1. monoclinic Al₃GaN₂As₂ (space group Cm): MACE-MPA-0 (machine-learned potential) (remark: doubtful: it relaxed to a cell whose proportions differ from the given one's by over 8%) energy of formation -0.60 eV/atom
2. hexagonal titanium zinc nitride Ti₃ZnN₂ (space group P6₃/mmc): PBEsol phonon-limited resistivity at 300 K 42.0 μΩ cm
3. rhombohedral intermetallic Cu₂Ni₃Sn₂ (space group R3̄m), same cell size and shape as Au₂Ni₃Sn₂: r²SCAN resistivity from phonons at 300 K (in the basal plane) 16.55 μΩ cm, resistivity from phonons at 300 K (along c) 38.83 μΩ cm, electron-phonon coupling constant λ 0.485, electrons' mean free path at 300 K 5.754 nm
4. cubic scandium ruthenium carbide ScRu₃C (space group Pm3̄m): SOGGA energy of formation -0.28 eV/atom
5. trigonal Ca₃SSe₂ (space group P3̄m1), under 0.5 GPa: HSE06 calculated smallest direct gap 3.990 eV
6. tetragonal Ta₂HfCN₂ (space group I4mm): optPBE-vdW volume 11.4 Å³/atom
7. tetragonal intermetallic ZrAgAl₂ (space group P4/mmm): PBEsol lowest optical phonon at the zone centre (negative if imaginary) 109.0 cm⁻¹
8. tetragonal tin silicide Sn₃Si₇ (space group I4̄m2), under 1.5 GPa: r²SCAN lowest optical phonon at the zone centre (negative if imaginary) 35.57 cm⁻¹
9. zinc-blende SiGe, +2.4% [001]/[110] shear strain: PET-MAD-S 1.6 (machine-learned potential) lowest optical phonon at the zone centre (negative if imaginary) 408.5 cm⁻¹, mean lattice thermal conductivity at 300 K 128.3 W/(m K), mean lattice thermal conductivity at 300 K with a single isotope of each element 184.9 W/(m K)
10. RbY2TlSe4 (space group P-6m2): r²SCAN mean electron mass 0.72 m_e
11. orthorhombic intermetallic TiPtNiZn (space group F222): WC (remark: doubtful: the average over energy may be far from the value at the Fermi level itself, and can even change the other way) density of states within about 0.4 eV of the Fermi level 0.687 states/eV per atom
12. cubic CdHe₂TiF₆ (space group Fm3̄m): LDA Poisson's ratio (Hill average) 0.367, longitudinal speed of sound in a polycrystal 5.874 km/s, transverse speed of sound in a polycrystal 2.695 km/s, elastic Debye temperature 384.4 K
13. trigonal GaInPSb (space group P3m1): HSE06 energy of formation -0.28 eV/atom
14. tetragonal molybdenum silicide MoSi₂ (space group P4/mmm): PBEsol (remark: doubtful) mean Fermi velocity 6.135 10⁵ m/s
15. tetragonal intermetallic Ta₃Mg (space group P4/mmm): LDA elastic constant C13 101.2 GPa, elastic constant C33 141.4 GPa, elastic constant C44 82.51 GPa, Poisson's ratio (Hill average) 0.277, longitudinal speed of sound in a polycrystal 4.158 km/s, transverse speed of sound in a polycrystal 2.309 km/s
16. tetragonal intermetallic Ti₄RhCu (space group P4/mmm): PBEsol volume 14.9 Å³/atom
17. cubic intermetallic Nb₃Ru (space group Pm3̄n): mBEEF volume 16.6 Å³/atom
18. tetragonal Ag₂MgSiS₄ (space group I4̄2m): PET-OMat-S+D3(BJ) (machine-learned potential) shear modulus (Hill average) 16.38 GPa, Young's modulus (Hill average) 45.33 GPa, elastic constant C11 78.46 GPa, elastic constant C12 58.75 GPa, elastic constant C13 56.65 GPa, elastic constant C33 84.34 GPa
19. monoclinic strontium calcium sulfide SrCa₄S₅ (space group C2/m): PBEsol static permittivity 11.8
20. tetragonal intermetallic ScMo₅ (space group P4/mmm): PET-MAD-S 1.6 (machine-learned potential) volume 16.6 Å³/atom
21. cubic calcium scandium oxide Ca₄Sc₆O₁₃ (space group I4̄3m): MACE-MPA-0 (machine-learned potential) (remark: without LO-TO splitting) top optical phonon 626 cm-1
22. orthorhombic PdSbAs (space group Pmn2₁): PET-OMat-S (machine-learned potential) (remark: doubtful: it relaxed to a cell whose proportions differ from the given one's by over 8%) bulk modulus 94 GPa
23. orthorhombic intermetallic LaYCu₂In₆ (space group Amm2): WC (remark: doubtful: it includes the strain energy of another functional's geometry) energy of formation -0.36 eV/atom
24. rhombohedral MgSiN₂ (space group R3m): rev-vdW-DF2 calculated smallest direct gap 1.724 eV; vs experimental value: MgSiN2 (Pna21): smallest direct gap 6.35 eV (film, optical transmittance)